Within r²SCAN+D4, CsCl-type LaHg is found to have a near-Fermi-level density of states (DOS, window half-width ≈ 0.2 eV) of 1.402 states/eV per atom and a mean magnitude of the group velocity on the Fermi surface of 3.142 10⁵ m/s.

Within SevenNet-0 (machine-learned potential), Zn5HgSe6 [P3m1] is found to have a cell volume per atom of 24.7 Å³/atom.

MgZnO2 [Pmn21] (-3% uniaxial strain along [010], other dimensions held) was studied in HSE06@PBE, where its calculated energy gap equals 3.65 eV. Experiment gives MgZnO2 (alloy, P63mc) a band gap of 4.5 eV (film).

ReVS3Se [P3m1] was studied in PBE+D3(BJ), where its cell volume per atom equals 16.6 Å³/atom.

Within PET-OMat-S (machine-learned potential), TiVO4 [Pnc2] is found to have a lowest optical-branch frequency at the BZ center (negative for an imaginary mode) of -412.9 1/cm.

TlInClBr [P4mm] was studied in PBE0, where its calculated energy gap equals 3.03 eV.

Ta3WC4 [C2/c] was studied in DFT (LDA), where its near-Fermi-level density of states (DOS, window half-width ≈ 0.4 eV) equals 0.320 states/eV per atom and its energy relative to the C2/m ordering with 42% unlike pairs equals -0.219 meV/atom.

Ge3C [P-4m2] was studied in PET-OMat-S (machine-learned potential), where its Hill shear modulus equals 49.02 GPa, its Young's modulus (Voigt–Reuss–Hill average) equals 124.8 GPa, its elastic modulus C11 equals 140.0 GPa, its elastic modulus C12 equals 68.46 GPa, its elastic modulus C13 equals 67.17 GPa and its elastic modulus C33 equals 139.0 GPa.

Within DFT (LDA), SnGeO2 [Cmc21] is found to have a CBM effective mass of 0.45 mₑ.

AlB5N6 [Cm] (+1.6% biaxial strain in the (001) plane) was studied in GFN1-xTB (tight binding), where its calculated direct gap Eg,dir equals 3.310 eV.

Within r²SCAN+D3(BJ), ordered WS1.25Se0.75 [Cm] (ordering with Cm symmetry, 50% of pairs unlike) is found to have an a of 25.95 Å, a lattice parameter b of 3.217 Å, a unit-cell parameter c of 5.566 Å, a theoretical density of 8.274 g/cm3, an average nearest-neighbor distance of 2.433 Å and an interaxial angle β in the conventional cell of 102.0 °.

GeSi3O8 [P321] was studied in PBE0@PBE, where its calculated energy gap equals 6.58 eV.